Computed values

Task: estimate the HSE12+SOC result for Ga₂ZnCu (Cmcm) (-1% biaxial strain in the (010) plane).
Answer: average volume per atom 15.5 Å³/atom

Task: estimate the PET-MAD-S 1.6 (machine-learned potential) result for CdZnKBO₃Cl₂ (R3) (at 0.5 GPa).
Answer: average volume per atom 22.1 Å³/atom

Q: What does r2SCAN meta-GGA give for Sn4Zn2S3Se3 (C2/m)?
A: The average volume per atom is 23.5 Å³/atom.

Q: What does DFT (PBEsol) give for Pb₂Cd₂S₂SeTe (Amm2)?
A: The average volume per atom is 30.7 Å³/atom.

Q: What does r2SCAN meta-GGA give for Ba₂SO (Pmma)?
A: The average volume per atom is 26.1 Å³/atom.

Q: What does PET-OMat-S (machine-learned potential) give for Al₂AgCo (Fm3̄m) (at 10 GPa)?
A: The average volume per atom is 13.1 Å³/atom.

Task: estimate the SevenNet-l3i5 (machine-learned potential) result for cubic MoBaO₃.
Answer: average volume per atom 14.3 Å³/atom

Task: estimate the WC result for GaAlP2 (P3m1).
Answer: average volume per atom 20.3 Å³/atom

Q: What does DFT (PBEsol) give for Mo₅VGe₂ (P4̄m2)?
A: The average volume per atom is 14.5 Å³/atom.

Task: estimate the r2SCAN meta-GGA result for GeC (P3m1) (at 5 GPa).
Answer: average volume per atom 11.6 Å³/atom

Task: estimate the r2SCAN meta-GGA result for CrNb₅ (P4/mmm).
Answer: average volume per atom 16.9 Å³/atom

Q: What does r2SCAN+D3(BJ) give for GeSn₃S₅Te₃ (P3m1)?
A: The average volume per atom is 25.5 Å³/atom.

Q: What does PET-OMat-S (machine-learned potential) give for Rh₂SrSi₂ (I4/mmm)?
A: The average volume per atom is 18.2 Å³/atom.

Task: estimate the r2SCAN meta-GGA result for PtRu (P4/mmm).
Answer: average volume per atom 14.4 Å³/atom

Q: What does DFT (PBEsol) give for Pb3SSe2 (P-3m1) (-1.5% biaxial strain in the (0001) plane)?
A: The average volume per atom is 27.0 Å³/atom.

Q: What does r2SCAN meta-GGA give for ZrTaCa₂O₆ (R3)?
A: The average volume per atom is 12.9 Å³/atom.

Q: What does r2SCAN meta-GGA give for Nb₂Ru₂C₃ (C2/m) (+2% biaxial strain in the (010) plane)?
A: The average volume per atom is 12.2 Å³/atom.

Q: What does DFT-LDA give for ZnPtVLi (F4̄3m)?
A: The average volume per atom is 12.8 Å³/atom.

Q: What does EAM (force field) give for Al₂Ti (Cmmm) (+1.5% biaxial strain in the (100) plane)?
A: The average volume per atom is 17.4 Å³/atom.
When unstrained Al2Ti (Cmmm) is measured, the volume is 16.09 Å³/atom (diffraction).

Task: estimate the r2SCAN meta-GGA result for RuCo3Al4 (P4/mmm).
Answer: average volume per atom 11.8 Å³/atom

Task: estimate the DFT (PBEsol) result for Li2PtH6 (Fm-3m) (+1% uniaxial strain along [110]).
Answer: average volume per atom 8.0 Å³/atom

Q: What does PET-MAD-S 1.6 (machine-learned potential) give for PbIn₄ (P3̄m1)?
A: The average volume per atom is 27.3 Å³/atom.

Q: What does HSE06 hybrid DFT give for LuZnPO (R-3m) (+2.4% uniaxial strain along [0001])?
A: The average volume per atom is 16.2 Å³/atom.

Q: What does DFT-LDA give for AlCuNi (Imma) (at 3 GPa)?
A: The average volume per atom is 11.7 Å³/atom.